Computed values

formula; symmetry; system; experimental value; method; remark; result
AuSn5P4; I4/mmm; (100) surface, 5.9 Å film; -; DFT-PBEsol; -; calculated bandgap 0.00 eV
tetragonal Fe2AlB2; P4/mbm, no. 127; -; Fe2AlB2 (Cmmm): volume 9.28 Å³/atom (diffraction); DFT (r2SCAN); -; volume per atom 8.8 Å3/atom
tetragonal BaMg4Ge2Si; P4/mmm, no. 123; -; -; DFT (r2SCAN); -; DOS within ~0.4 eV of EF 0.145 states/eV per atom
orthorhombic ordered NbW0.5Mo0.5Si4; Cmm2, no. 35; neutral H_i center, 36-atom supercell; -; DFT-PBEsol; -; DOS within ~0.4 eV of EF 0.254 states/eV per atom
tetragonal HfSnO4; P-421m, no. 113; Ga_Sn center, 1 out of 4; -; MS-PBEl; doubtful; net magnetic moment of the simulation cell (spin only) 0.926 μ_B
rhombohedral ordered Sc0.5In0.5N; R3m, no. 160; Sb_N center (site 1 of 8), 1 out of 24; -; DFT (r2SCAN); -; "calculated widest DOS gap near the Fermi level EF 0.525 eV; calculated gap between the highest occupied and lowest unoccupied levels 0.525 eV"
chalcopyrite AgAlTe2; -; Ti_Ag center, 1 out of 8; -; PBEsol+DMFT; -; "largest long-lived d-shell local moment in the paramagnetic state 2.719 μ_B; largest unscreened (instantaneous) d-shell local moment 2.849 μ_B"
tetragonal Rb2CaCl2I2; I4/mmm, no. 139; (100) surface, 5.3 Å slab; -; HSEsol; -; electron affinity 1.53 eV
Sc3CoIn2; P4/mmm; -; -; hybrid DFT (HSE06); -; magnetization M 0.11 Bohr magnetons per atom
orthorhombic MgSe2; Pnnm, no. 58; neutral Mg_i center, 24-atom supercell, Se-rich conditions; -; PBEsol+D3(BJ); doubtful: it includes the strain energy of another functional's geometry; defect formation energy 1.63 eV
TaRu5Al4; P4/mmm; Ir substituting for Ru (next to 4 Al, 6 Ru and 4 Ta), 1 in 20; -; SevenNet-l3i5 (machine-learned potential); -; substitutional energy -0.41 eV
rhombohedral SrNi2Ge; R-3m, no. 166; -; -; PET-OMat-S (machine-learned potential); without LO-TO splitting; highest Γ-point phonon frequency 253 cm-1